monoclinic Zr₃S₂Se₄ [C2/m], lattice parameters set to Sn₃S₂Se₄ values | PBE+D3(BJ) (remark: without LO-TO splitting) | highest zone-center phonon frequency: 289 cm⁻¹
rhombohedral IrCo₃Si₄ [R3] | SevenNet-0 (machine-learned potential) (remark: without LO-TO splitting) | highest zone-center phonon frequency: 400 cm⁻¹
half-Heusler TiCoSb, -2.4% strain applied along the [110] axis | GGA-PBEsol (remark: without LO-TO splitting) | highest zone-center phonon frequency: 276 cm⁻¹ [measured: unstrained TiCoSb (half-Heusler, F-43m): highest zone-centre phonon 264 cm⁻¹ (300 K, Raman spectroscopy)]
rhombohedral RbLiTa₂O₆ [R32] | MACE-MPA-0 (machine-learned potential) (remark: without LO-TO splitting) | highest zone-center phonon frequency: 892 cm⁻¹
trigonal CrZnSe₂ [P3m1] | PET-OMat-S (machine-learned potential) (remark: without LO-TO splitting) | highest zone-center phonon frequency: 224 cm⁻¹
double perovskite Ba₂ZnWO₆, +1.2% strain applied along the [110] axis | GGA-PBEsol (remark: without LO-TO splitting) | highest zone-center phonon frequency: 807 cm⁻¹ [measured: unstrained Ba2ZnWO6 (Fm-3m): highest zone-centre phonon 822 cm⁻¹ (powder, Raman)]
β-PbO₂ | GGA-PBE (remark: without LO-TO splitting) | highest zone-center phonon frequency: 580 cm⁻¹ [measured: highest zone-centre phonon 653 cm⁻¹ (Raman)]
rhombohedral Ga₃Al₂Sb₃Bi₂ [R3m] | PET-OMat-S (machine-learned potential) (remark: without LO-TO splitting) | highest zone-center phonon frequency: 304 cm⁻¹
ordered W₀.₅Mo₀.₅S₂, 2D sheet, in-plane strain: +0.5%, biaxial | GFN1-xTB (tight binding) (remark: without LO-TO splitting) | highest zone-center phonon frequency: 430 cm⁻¹
cubic perovskite KMgF₃, (110) in-plane biaxial strain of -1% | RPBE (remark: without LO-TO splitting) | highest zone-center phonon frequency: 407 cm⁻¹ [measured: unstrained KMgF3 (cubic perovskite, Pm-3m): highest zone-centre phonon 498 cm⁻¹ (highest of three infrared-active f1u modes, infrared absorption)]
rock-salt VC [Fm-3m] | PET-MAD-S 1.6 (machine-learned potential) (remark: without LO-TO splitting) | highest zone-center phonon frequency: 509 cm⁻¹
tetragonal Mn₂Cu₃Ni₃ [P4̄m2] | MACE-MPA-0 (machine-learned potential) (remark: without LO-TO splitting) | highest zone-center phonon frequency: 251 cm⁻¹
tetragonal ordered InP₀.₅As₀.₅ [P4̄m2] | GGA-PBEsol (remark: without LO-TO splitting) | highest zone-center phonon frequency: 299 cm⁻¹
wurtzite GaSb [P6₃mc], -1.5% strain applied along the [0001] axis | GGA-PBE (remark: without LO-TO splitting) | highest zone-center phonon frequency: 208 cm⁻¹ [measured: unstrained GaSb (zinc blende, F-43m): highest zone-centre phonon 225.6 cm⁻¹ (Raman scattering)]
trigonal GeCd₃Zn₂O₆ [P3m1] | MACE-MPA-0 (machine-learned potential) (remark: without LO-TO splitting) | highest zone-center phonon frequency: 563 cm⁻¹
K2PdBr4 [P4/mmm] | GGA-PBEsol (remark: without LO-TO splitting) | highest zone-center phonon frequency: 258 cm⁻¹ [measured: highest zone-centre phonon 254 cm⁻¹ (powder, far-infrared spectrum)]